Computed values

We ran SCAN+rVV10 on Hf$_2$ZrSeTe$_5$ in P3m1, No. 156 (under 2 GPa) and found that its mean atomic volume is 27.8 A^3/atom.
We ran r2SCAN+SOC on BaCuGa$_3$ in I4mm, No. 107 and found that its mean atomic volume is 21.3 A^3/atom.
When Ca2AgPt3 in R-3m is calculated with r²SCAN, the mean atomic volume is 19.2 A^3/atom.
We ran PBEsol on CsRb$_2$TlCl$_4$ in P2/m, No. 10 and found that its mean atomic volume is 35.6 A^3/atom.
We ran r²SCAN on ordered Cs$_{0.4}$Li$_{0.6}$I in C2/m, No. 12 (under 2 GPa) and found that its mean atomic volume is 35.0 A^3/atom.
In the lab, K0.5Na0.5MgSi2O5F (C2/m) shows a volume of 12.02 Å³/atom (diffraction). We ran PBEsol on shirokshinite (K$_{0.5}$Na$_{0.5}$MgSi$_2$O$_5$F) and found that its mean atomic volume is 12.2 A^3/atom.
We ran PET-OMAD-S+D3(BJ) (machine-learned potential) on Li$_3$VTe$_4$ in P$\bar{4}$3m, No. 215 and found that its mean atomic volume is 28.7 A^3/atom.
We ran r2SCAN+rVV10 on Hf2Nb5 in R-3m and found that its mean atomic volume is 18.9 A^3/atom.